| crystal | symmetry | measured | method | remark | cell volume per atom [Å3/atom] |
|---|---|---|---|---|---|
| TaReS4 | Pm | - | PBE+D3(BJ) | - | 18 |
| GaAl₂NAs₂ | Imm2 | - | PBE | - | 19 |
| AgCuS2 | P21/c | - | PET-OMat-S (machine-learned potential) | doubtful: it relaxed to a cell whose proportions differ from the given one's by over 8% | 19 |
| In₄AlGaP₄As₂ | Cm | - | revPBE+D3(BJ) | - | 24 |
| Ni6CuIn2Au3 | Pmm2 | - | PBEsol | - | 15 |
| HgTe | F4̄3m | volume 34.01 Å³/atom (diffraction) | PET-MAD-S 1.6 (machine-learned potential) | - | 36 |
| InGaPAs | P3m1 | - | PBEsol | - | 24 |
| PdNi₂ | I4/mmm | - | MACE-MPA-0 (machine-learned potential) | - | 13 |
| MnP-type PdGe | Pnma | volume 15.75 Å³/atom (diffraction) | PBE | - | 17 |
| ordered Ge₁.₅Si₃.₅C | Cm | - | PET-OMat-S (machine-learned potential) | - | 17 |
| ordered CdSe₀.₇₅S₀.₂₅ | P4̄3m | - | PBE | - | 29 |
| TaAsO₅ | C2/c | - | r2SCAN | - | 14 |
| Ti₄CrWN₆ | C2/m | - | PET-OMat-S (machine-learned potential) | - | 10 |
| RuNiCu | I4mm | - | PBE | - | 12 |
| Sc₄AlInN₆ | Cm | - | PET-OMAD-S (machine-learned potential) | - | 11 |
| β-Si3N4 | P63/m | volume 10.39 Å³/atom (200 K, diffraction) | SevenNet-0 (machine-learned potential) | - | 11 |
| CdZnP₂S₆ | C2 | - | PET-OMat-S+D3(BJ) (machine-learned potential) | - | 21 |
| HgSO4 | Pmn21 | volume 12.59 Å³/atom (diffraction) | r²SCAN+rVV10 | - | 13 |
| AlIn2GaAs3P | Cm | - | PBEsol+D3(BJ) | - | 24 |
| ScZnInO₄ | R3m | - | PBEsol | - | 13 |
| ordered AlP₀.₂As₀.₈ | R3m | - | PBE | - | 23 |
| Mg3Au | P63/mmc | volume 19.72 Å³/atom (diffraction) | PBEsol | - | 20 |
| LaYScAlO₆ | R3 | - | PBE | - | 12 |
| ordered Si₁.₅Ge₁.₅N₄ | R3̄m | - | PBE | - | 9 |
| ordered Mg₀.₅Zn₀.₅O | R3m | - | SevenNet-0 (machine-learned potential) | - | 12 |
| PbSnSeTe | R3m | - | PBEsol | - | 30 |
| AlGa₅P₃As₃ | Cm | - | PET-MAD-S 1.6 (machine-learned potential) | - | 22 |
| InPbAl₄ | P2/m | - | LDA | - | 20 |
| SrCaHfGeO₆ | F4̄3m | - | MACE-MPA-0 (machine-learned potential) | - | 12 |
| ordered Sc₀.₇₅Al₀.₂₅N | R3̄m | - | PET-MAD-S 1.6 (machine-learned potential) | - | 11 |
| Ca2Mn3O8 | C2/m | volume 11.53 Å³/atom (diffraction) | PET-OMat-S+D3(BJ) (machine-learned potential) | not the ground state | 12 |
| MnVO₄ | Pmn2₁ | - | PBE | - | 11 |